First-principles data

compound & space group & system & functional & remark & result & measured \\
\hline
scheelite-type PWO & - & uniaxial strain ∥ [001]: +1% & HSE06 & - & lattice constant a 5.487 Å; lattice constant c 12.23 Å; density 8.205 g/cm³; mean distance to the nearest neighbour 1.930 Å; shortest distance from O to its first shell of neighbours 1.786 Å; longest distance from O to its first shell of neighbours 1.786 Å & unstrained PbWO4 (I41/a): density 8.46 g/cm³ (given as specific gravity); unstrained PbWO4 (PbWO4-I, scheelite type, I41/a): a = 5.462, c = 12.048 Å \\
Mg$_{4}$SeTe$_{4}$Zn & Cm & (001) in-plane biaxial strain of +1.5% & HSE06 & - & lattice constant a 14.98 Å; lattice constant b 4.516 Å; lattice constant c 10.87 Å; density 3.947 g/cm³; mean distance to the nearest neighbour 2.682 Å; shortest distance from Zn to its first shell of neighbours 2.504 Å & - \\
BaCu$_{2}$O$_{2}$ & I4$_{1}$/amd & - & r2SCAN & - & lattice constant a 5.725 Å; lattice constant c 10.06 Å; density 5.970 g/cm³; mean distance to the nearest neighbour 1.992 Å & a = 5.722, c = 10.064 Å (diffraction) \\
Al$_{2}$As$_{2}$In$_{3}$P$_{3}$ & R3m & (0001) in-plane biaxial strain of -1.2% & HSE06 & - & lattice constant a 4.060 Å; lattice constant c 50.71 Å; density 4.412 g/cm³; mean distance to the nearest neighbour 2.472 Å; shortest distance from As to its first shell of neighbours 2.460 Å; longest distance from As to its first shell of neighbours 2.620 Å & - \\
Ac$_{2}$S$_{2}$Te & P$\bar{3}$m1 & - & PBEsol & - & lattice constant a 4.845 Å; lattice constant c 7.887 Å; density 6.687 g/cm³; mean distance to the nearest neighbour 3.020 Å & - \\
Al$_{3}$O$_{2}$Sc$_{9}$ & P$\bar{3}$m1 & - & r2SCAN & - & lattice constant a 6.229 Å; lattice constant c 7.643 Å; density 3.346 g/cm³; mean distance to the nearest neighbour 2.397 Å; shortest distance from O to its first shell of neighbours 2.181 Å; longest distance from O to its first shell of neighbours 2.218 Å & - \\
Ta7In & Cmmm & at 9 GPa & r2SCAN & - & lattice constant a 6.524 Å; lattice constant b 12.92 Å; lattice constant c 3.353 Å; density 16.24 g/cm³; mean distance to the nearest neighbour 2.818 Å; shortest distance from In to its first shell of neighbours 2.940 Å & - \\
AsBGa$_{4}$N$_{4}$ & R3m & at 2 GPa & r²SCAN+rVV10 & - & lattice constant a 2.998 Å; lattice constant c 47.18 Å; density 5.704 g/cm³; mean distance to the nearest neighbour 1.863 Å; shortest distance from B to its first shell of neighbours 1.498 Å; longest distance from B to its first shell of neighbours 1.498 Å & - \\
Ru3Ni & Imm2 & - & r2SCAN & - & lattice constant a 2.697 Å; lattice constant b 8.365 Å; lattice constant c 4.558 Å; density 11.69 g/cm³; mean distance to the nearest neighbour 2.583 Å & - \\
NaLiCuF6 & P312 & - & PBEsol & - & lattice constant a 5.032 Å; lattice constant c 4.964 Å; density 3.165 g/cm³; mean distance to the nearest neighbour 1.907 Å & - \\
Br$_{5}$Cs$_{2}$IMo & I4mm & - & PBEsol & - & lattice constant a 7.675 Å; lattice constant c 10.54 Å; density 4.750 g/cm³; mean distance to the nearest neighbour 2.833 Å; shortest distance from Cs to its first shell of neighbours 3.781 Å; longest distance from Cs to its first shell of neighbours 3.839 Å & - \\
Ba3SrNi4O8 & Imm2 & - & r2SCAN & - & lattice constant a 5.670 Å; lattice constant b 9.480 Å; lattice constant c 9.093 Å; density 5.859 g/cm³; mean distance to the nearest neighbour 2.074 Å; shortest distance from O to its first shell of neighbours 1.875 Å & - \\
Fe$_{2}$Ni & Cmcm & - & PBEsol & - & lattice constant a 3.534 Å; lattice constant b 10.89 Å; lattice constant c 3.400 Å; density 8.649 g/cm³; mean distance to the nearest neighbour 2.446 Å & - \\
CsEuTe$_{2}$ & P6$_{3}$/mmc & uniaxial strain ∥ [0001]: -2.4% & PBEsol & - & lattice constant a 4.647 Å; lattice constant c 17.03 Å; density 5.631 g/cm³; mean distance to the nearest neighbour 3.296 Å; shortest distance from Cs to its first shell of neighbours 3.747 Å; longest distance from Cs to its first shell of neighbours 3.747 Å & - \\
Ge7Si6C & R3m & at 8 GPa & r2SCAN & - & lattice constant a 3.732 Å; lattice constant c 64.35 Å; density 4.422 g/cm³; mean distance to the nearest neighbour 2.243 Å; shortest distance from C to its first shell of neighbours 1.878 Å; longest distance from C to its first shell of neighbours 1.878 Å & - \\
Mg$_{2}$PbS$_{4}$Sn & P2/m & - & HSE06 & - & lattice constant a 6.761 Å; lattice constant b 3.905 Å; lattice constant c 6.910 Å; density 4.841 g/cm³; mean distance to the nearest neighbour 2.717 Å; β of the conventional cell 109.0 ° & - \\
Hf2S2SeTe & Cm & at 4 GPa & r²SCAN+D3(BJ) & - & lattice constant a 13.31 Å; lattice constant b 3.667 Å; lattice constant c 6.329 Å; density 7.537 g/cm³; mean distance to the nearest neighbour 2.580 Å; shortest distance from Te to its first shell of neighbours 2.832 Å & - \\
GaMgNi$_{2}$ & Fm$\bar{3}$m & - & r2SCAN & - & lattice constant a 5.850 Å; density 7.013 g/cm³; mean distance to the nearest neighbour 2.533 Å & - \\
AuSn$_{2}$Sr & Cmcm & uniaxial strain ∥ [100]: -2% & r2SCAN & - & lattice constant a 4.614 Å; lattice constant b 20.30 Å; lattice constant c 4.687 Å; density 7.898 g/cm³; mean distance to the nearest neighbour 2.928 Å; shortest distance from Au to its first shell of neighbours 2.675 Å & - \\
S$_{5}$Se$_{2}$TeZr$_{4}$ & P3m1 & at 8 GPa & r²SCAN+D3(BJ) & - & lattice constant a 3.535 Å; lattice constant c 23.21 Å; density 5.360 g/cm³; mean distance to the nearest neighbour 2.590 Å; shortest distance from Se to its first shell of neighbours 2.641 Å; longest distance from Se to its first shell of neighbours 2.645 Å & - \\
AlB2-type tantalum diboride & P6/mmm & uniaxial strain ∥ [0001]: -1.5% & r2SCAN & - & lattice constant a 3.107 Å; lattice constant c 3.258 Å; density 12.35 g/cm³; mean distance to the nearest neighbour 2.004 Å; shortest distance from Ta to its first shell of neighbours 2.423 Å; longest distance from Ta to its first shell of neighbours 2.423 Å & unstrained TaB2 (AlB2 type, P6/mmm): density 12.6 g/cm³ (X-ray density); unstrained TaB2 (hexagonal, P6/mmm): a = 3.088, c = 3.226 Å \\
C$_{10}$H$_{10}$Cl$_{2}$CdN$_{6}$O$_{2}$ & P$\bar{1}$ & - & r²SCAN+D3(BJ) & - & lattice constant a 3.701 Å; lattice constant b 6.450 Å; lattice constant c 14.16 Å; density 2.169 g/cm³; mean distance to the nearest neighbour 1.277 Å; shortest distance from Cd to its first shell of neighbours 2.421 Å & - \\
Br$_{2}$Cl$_{2}$Cs$_{2}$F$_{2}$Ge & Fmmm & - & HSE06 & doubtful: two programs disagree under PBEsol & lattice constant a 10.15 Å & - \\
AgAlLa$_{4}$Zn$_{2}$ & C2/m & R$\bar{3}$m ordered phase & PBEsol & - & lattice constant a 9.126 Å; lattice constant b 5.258 Å; lattice constant c 9.139 Å; density 6.603 g/cm³; mean distance to the nearest neighbour 3.194 Å & - \\